Computed values

## Ta3SiC4 (P-43m), +1% uniaxial strain along [001]
DFT (PBEsol) results
atomic volume: 13.0 Å³/atom

## tetragonal Ru<sub>2</sub>Nb<sub>2</sub>CN<sub>3</sub> (I4/mmm), at 10 GPa
r2SCAN meta-GGA results
atomic volume: 10.1 Å³/atom

## trigonal GaAlN<sub>2</sub> (P3m1)
r2SCAN meta-GGA results
atomic volume: 10.9 Å³/atom

## cubic titanium dioxide (Fm-3m)
GFN1-xTB (tight binding) results
atomic volume: 9.1 Å³/atom
experimental value: TiO2 (P42/mnm): volume 10.41 Å³/atom (diffraction)